DFT results

With r2SCAN, we obtain for Mo<sub>5</sub>Ge<sub>3</sub> (I4/mcm) a volume per atom of 15.0 Å³ per atom.
Calculations on C4S2F12 (P21/c) with r2SCAN+D4 yield a volume per atom of 12.6 Å³ per atom.
Calculations on Sn<sub>4</sub>TiO<sub>10</sub> (P-1) with r2SCAN yield a volume per atom of 11.8 Å³ per atom.
With r2SCAN, we obtain for CoBaN (Pnma) a volume per atom of 20.7 Å³ per atom.
Calculations on BiSr<sub>4</sub>AsO (I4mm) with r2SCAN+rVV10 yield a volume per atom of 29.5 Å³ per atom.
With r2SCAN, we obtain for Sn<sub>3</sub>Ti<sub>2</sub> (Cmce) a volume per atom of 21.0 Å³ per atom.
With r2SCAN, we obtain for ZnMg<sub>5</sub>O<sub>6</sub> (C2/m) a volume per atom of 9.4 Å³ per atom.
Calculations on ThHg2Sn (Fm-3m) with r2SCAN yield a volume per atom of 25.5 Å³ per atom.
With r2SCAN, we obtain for CoP<sub>3</sub> (Im-3) a volume per atom of 14.2 Å³ per atom. When it is measured, the volume is 14.33 Å³/atom (diffraction).
Calculations on orthorhombic BiSbSe<sub>3</sub> (Pnma) with r2SCAN+rVV10 yield a volume per atom of 28.0 Å³ per atom.
With r2SCAN, we obtain for Ca4AsCl5 (C2/m) a volume per atom of 28.1 Å³ per atom.
Calculations on VAgI<sub>3</sub> (R-3) with r2SCAN yield a volume per atom of 33.5 Å³ per atom.
With r2SCAN, we obtain for CrAlCl<sub>6</sub> (C2) a volume per atom of 23.4 Å³ per atom.
With r2SCAN, we obtain for Rb3AuGe4 (Pmmn) a volume per atom of 33.2 Å³ per atom. Experimentally, Rb3AuGe4 (Pmmn) has a volume of 32.68 Å³/atom (diffraction).
With r2SCAN, we obtain for TaSc<sub>3</sub>N<sub>4</sub> (P6<sub>3</sub>/mmc) a volume per atom of 11.0 Å³ per atom.
With r2SCAN+rVV10, we obtain for Sc<sub>2</sub>Cu<sub>2</sub>Sr<sub>3</sub>O<sub>5</sub>S<sub>2</sub> (I4/mmm) a volume per atom of 15.1 Å³ per atom. Experiment gives it a volume of 15.42 Å³/atom (diffraction).
Calculations on Ni<sub>5</sub>Se<sub>4</sub>O<sub>12</sub>Br<sub>2</sub> (P-1) with r2SCAN+U yield a volume per atom of 14.7 Å³ per atom. Experimentally, it has a volume of 14.56 Å³/atom (293 K, diffraction).
With r2SCAN, we obtain for Zr2TcIn intermetallic (Fm-3m) a volume per atom of 19.8 Å³ per atom.
Calculations on MoYO<sub>3</sub> (Pnma) with r2SCAN+U+rVV10 yield a volume per atom of 12.3 Å³ per atom.
With r2SCAN, we obtain for Heusler GaVNi<sub>2</sub> a volume per atom of 11.8 Å³ per atom. In the lab, GaVNi2 (Fm-3m) shows a volume of 12.23 Å³/atom (diffraction).
Calculations on TiScAs (P4/nmm) with r2SCAN yield a volume per atom of 17.9 Å³ per atom.
With HSE06, we obtain for Mo<sub>2</sub>Ca<sub>3</sub>O<sub>7</sub> (Cmc2<sub>1</sub>) a volume per atom of 12.6 Å³ per atom.
With r2SCAN, we obtain for MgPt2Si2 (C2/m) a volume per atom of 16.5 Å³ per atom.
With r2SCAN+rVV10, we obtain for SiP (C2/m) a volume per atom of 20.7 Å³ per atom. As measured, SiP (Cmc21) has a volume of 20.64 Å³/atom (293 K, diffraction).